GaInPSb in Pmm2, uniaxial ε_[100] = +3%, ε⊥ = 0 by HSE06 => computed smallest direct gap 0.511 eV, energy relative to the unstrained cell 7.876 meV/atom, uniaxial stress, positive in tension 3.022 GPa
K2SiCl6 in Fm-3m, at the lattice parameters of Rb2SiCl6 by RS-DDH => computed smallest direct gap 6.487 eV
Ta2La4Na2S11O in P1, at a pressure of 1.5 GPa by revPBE0 => computed smallest direct gap 3.135 eV
InGaSTe in Pm, +1% biaxial strain in the (001) plane by HSE06 => computed smallest direct gap 1.823 eV
CuSrSeF in P4/nmm, uniaxial strain ε = +2% along [110] by HISS => computed smallest direct gap 2.922 eV, energy relative to the unstrained cell 1.436 meV/atom, uniaxial stress, positive in tension 1.241 GPa [experimental value: CuSrSeF (P4/nmm): optical gap = 2.8 eV (at an unstated temperature, by optical transmission, on a film)]
Pb3Ta2O8 in R-3m, on the lattice of Ba3Ta2O8 by DD-RSH-CAM+SOC => computed smallest direct gap 5.048 eV
SnTiS4 in I-4 by SOGGA11-X => computed smallest direct gap 4.151 eV
In2Al3P4Sb in R3m, +1% biaxial strain in the (11-20) plane by DSH => computed smallest direct gap 1.161 eV
CdNaTeI in R3m by r²SCAN => computed smallest direct gap 1.913 eV
ZnMgSi2P4 in I-4 by DD-r2SCANH+SOC => computed smallest direct gap 2.159 eV
KClF in I4/mmm by B1WC => computed smallest direct gap 4.571 eV
mercury(II) cyanamide in P21/c, (010)-plane biaxial strain: +3%, cell clamped out of plane by HSE06 => computed smallest direct gap 3.449 eV
Pt2Sn3S8Se2 in P3m1 by r2SCAN+rVV10+SOC => computed smallest direct gap 1.520 eV
Zn5S2Te3 in R3m by HSE06 => computed smallest direct gap 1.278 eV
bismuth(III) oxide in R-3c by HSE06 => computed smallest direct gap 3.737 eV [experimental value: Bi2O3 (β, tetragonal, P-421c): band gap = 2.58 eV]
LiHfPdGa in F-43m by r²SCAN => computed smallest direct gap 1.616 eV
AgTaO3 in C2/m by r2SCAN+D3(BJ)-ATM => computed smallest direct gap 2.219 eV
PdPbF6 in R-3, -1% biaxial strain in the (0001) plane by evGW0@r2SCAN => computed smallest direct gap 5.410 eV
HgHfCl6 in R-3 by r2SCAN0 => computed smallest direct gap 4.462 eV
Na2LaO6I in R-3, -2% biaxial strain in the (11-20) plane by LDA => computed smallest direct gap 2.761 eV
2H-tin(IV) sulfide, uniaxial strain ε = -2% along [1-100] by DD-PBE0 => computed smallest direct gap 2.711 eV [experimental value: unstrained SnS2 (P-3m1): smallest direct gap = 2.88 eV (optical measurement)]
PtS2Cl2 in C2/m by vdW-DF3-opt2 => computed smallest direct gap 0.917 eV
Bi3O4Br in P4/mmm by GW (G0W0 from r2SCAN) => computed smallest direct gap 2.425 eV, median energy of the optical transitions 6.802 eV
In6PSb5 in C222 by r2SCANh => computed smallest direct gap 0.519 eV